Computed values

At the DFT-HSE06 level, trigonal Hf₃PdPt₂Sn₃ [P3m1, No. 156] shows a calculated bandgap energy of 1.00 eV. According to DFT-HSE06, Ca2ThHfAs4 [P2/m] has a calculated bandgap energy of 0.00 eV. According to DFT-HSE06, cubic Cs₃SbS₃ [P2₁3, No. 198] has a calculated bandgap energy of 3.53 eV. At the DFT-PBEsol level, tetragonal BaCaNi₄P₄ [P4/mmm, No. 123] shows a calculated bandgap energy of 0.00 eV. At the r2SCAN+rVV10 level, trigonal Y₂SbO₂ [P3̄m1, No. 164] shows a calculated bandgap energy of 0.00 eV. At the DFT-HSE06 level, chalcopyrite MgSiP2 [I-42d] shows a calculated bandgap energy of 2.00 eV. As measured, it has a band gap of 2.34 eV (chalcopyrite, UV-vis-NIR transmittance). At the DD-r2SCANH with spin-orbit coupling level, tetragonal RbBr₂ [I4/mmm, No. 139] shows a calculated bandgap energy of 3.35 eV. According to r2SCAN+rVV10, rhombohedral BaSeCl₆ [R3̄m, No. 166] has a calculated bandgap energy of 2.15 eV. At the r2SCAN+D4 level, HoOBr [P4/nmm] (remark: 4f levels left out) shows a calculated bandgap energy of 4.98 eV. At the r2SCAN+rVV10 level, monoclinic La₂GeCl₂ [C2/m, No. 12] shows a calculated bandgap energy of 0.00 eV. At the DFT-HSE06 level, 3R-MoTe₂ shows a calculated bandgap energy of 1.28 eV. In experiments on MoTe2 (2H hexagonal, P63/mmc), the band gap is 0.83 eV. At the DD-r2SCANH with spin-orbit coupling level, monoclinic PbPdSi(P₂O₇)₂ [P2₁/m, No. 11] shows a calculated bandgap energy of 5.75 eV. According to DFT-r2SCAN, rhombohedral Lu₂S [R3̄m, No. 166] has a calculated bandgap energy of 0.00 eV. According to G0W0 with spin-orbit coupling, rhombohedral Ca₂SbCl [R3̄m, No. 166] has a calculated bandgap energy of 1.68 eV. At the G0W0 with spin-orbit coupling level, monoclinic AgScS₂ [C2, No. 5] shows a calculated bandgap energy of 2.10 eV. At the DFT-r2SCAN level, cubic KTa₄O₉F₃ [P2₁3, No. 198] shows a calculated bandgap energy of 4.59 eV. According to r2SCAN+D4, orthorhombic ScTeCl [Pmmn, No. 59] has a calculated bandgap energy of 0.67 eV. According to DFT-r2SCAN, hexagonal LiRh₂Sb [P6₃/mmc, No. 194] has a calculated bandgap energy of 0.00 eV. At the DFT-HSE06 level, monoclinic La₃ONSe₂ [C2/m, No. 12] shows a calculated bandgap energy of 2.79 eV. According to G0W0 with spin-orbit coupling, orthorhombic BiSI [Pmmn, No. 59] has a calculated bandgap energy of 1.66 eV. Experimentally, BiSI (Pnma) has an optical gap of 1.64 eV (optical absorption). At the DFT-r2SCAN level, TiSnSb [Fddd] shows a calculated bandgap energy of 0.00 eV. At the HSE06+D3 level, rhombohedral GaSiSe₃ [R3̄, No. 148] shows a calculated bandgap energy of 1.67 eV. At the DFT-HSE06 level, tetragonal KAg₂VO₄ [I4̄2m, No. 121] shows a calculated bandgap energy of 2.58 eV. At the HSE06+D3 level, Ba4SbTe2F7 [R3m] shows a calculated bandgap energy of 1.46 eV. According to DFT-HSE06, triclinic Sb₃AsO₆ [P1, No. 1] has a calculated bandgap energy of 4.20 eV. At the DFT-PBEsol level, tetragonal MgHf₂RuRh₂ [P4/mmm, No. 123] shows a calculated bandgap energy of 0.00 eV. According to r2SCAN+rVV10, hexagonal Ba₃Pt₂Bi₂I [P6₃/mmc, No. 194] has a calculated bandgap energy of 0.00 eV. According to DFT-r2SCAN, hexagonal Lu₃Si₃B₂H [P6̄2m, No. 189] has a calculated bandgap energy of 0.00 eV. At the r2SCAN+rVV10 level, tetragonal LiTlSb₂ [P4/mmm, No. 123] shows a calculated bandgap energy of 0.00 eV. According to r2SCAN+rVV10, monoclinic HgZn₃O₄ [P2₁, No. 4] has a calculated bandgap energy of 0.91 eV. According to DFT-r2SCAN, kotulskite (PdTe) has a calculated bandgap energy of 0.00 eV. Experimentally, it has a band gap of 0 eV (a metal, no gap). According to DFT-HSE06, Na2Sn2O3 [R32] has a calculated bandgap energy of 2.26 eV.